{"formula": "MoSbF6", "sg": "R-3", "xc": "HSE", "remark": "doubtful: it relaxed to a cell whose proportions differ from the given one's by over 8%", "calculated E_gap [eV]": 3.6}
{"formula": "Sr2SnO4", "sg": "Cmce", "xc": "SevenNet-0 (machine-learned potential)", "formation enthalpy [eV atom⁻¹]": -2.4}
{"formula": "hexagonal Zr6AlSi", "sg": "P-6m2, No. 187", "xc": "PET-OMAD-S (machine-learned potential)", "single-crystal elastic constant C44 [GPa]": 48.25, "Poisson's ratio (Voigt–Reuss–Hill average)": 0.390}
{"formula": "MoWO5", "sg": "Amm2", "xc": "PET-OMat-S (machine-learned potential)", "remark": "without LO-TO splitting", "highest Γ-point phonon frequency [cm^-1]": 843}
{"formula": "C6F15P", "sg": "R-3", "case": "at 6 GPa", "xc": "HSE06+D3", "calculated min. direct gap [eV]": 6.155}
{"formula": "hexagonal CeAgCd", "sg": "P-62m, No. 189", "case": "in the unit cell of CeCuCd", "xc": "GGA-PBEsol", "mean nearest-neighbor separation [Å]": 2.824, "mean bond length between the Ag site and its 9 nearest neighbours [Å]": 2.885}
{"formula": "monoclinic Tl2SiS3", "sg": "C2/m, No. 12", "xc": "SG4", "remark": "doubtful", "average electron effective mass [m₀]": 0.46}
{"formula": "α-Ga2O3", "sg": "R-3c", "case": "+2.25% shear strain between [0001] and [11-20]", "xc": "HSE06+BSE", "index of refraction at 589 nm (excitons included)": 2.088, "experiment": "Ga2O3 (R-3c): refractive index = 2.01 (film, 269 nm, at 633 nm, spectroscopic ellipsometry)"}
{"formula": "Pb4ZnS5", "sg": "R-3m", "xc": "PET-MAD-S 1.6 (machine-learned potential)", "V/N [Å3/atom]": 24}
{"formula": "tetragonal CdAs2", "sg": "I4_122, No. 98", "xc": "HSE", "a-axis length [Å]": 8.058, "lattice parameter c [Å]": 4.705, "theoretical density [g/cm³]": 5.702, "mean nearest-neighbor separation [Å]": 2.530, "shortest As nearest-neighbour distance [Å]": 2.431, "maximum distance from As to its first-shell neighbors [Å]": 2.726, "experiment": "a = 7.954, c = 4.678 Å, density = 5.86 g/cm³ (293 K)"}
{"formula": "monoclinic Ti2RhAl5", "sg": "C2/m, No. 12", "xc": "r²SCAN", "V/N [Å3/atom]": 15}
{"formula": "rhombohedral Se", "sg": "R-3m, No. 166", "case": "at 4 GPa", "xc": "r2SCAN+D3(BJ)", "relative volume variation [%]": -10.62}
{"formula": "YZnIn", "sg": "C2/m", "xc": "PET-MAD-S 1.6 (machine-learned potential)", "formation enthalpy [eV atom⁻¹]": -0.6}
{"formula": "monoclinic BaNa2GeSSe3", "sg": "Cm, No. 8", "case": "under biaxial strain of +1% in the (001) plane", "xc": "LMBJ", "calculated min. direct gap [eV]": 2.736}
{"formula": "Ir2Co3PtAl2", "sg": "Pmmm", "xc": "PET-OMat-S (machine-learned potential)", "lowest ω_opt(Γ) (< 0 if imaginary) [cm^-1]": 85.97}
{"formula": "monoclinic In4BAs3Sb2", "sg": "Cm, No. 8", "xc": "SG4", "V/N [Å3/atom]": 27}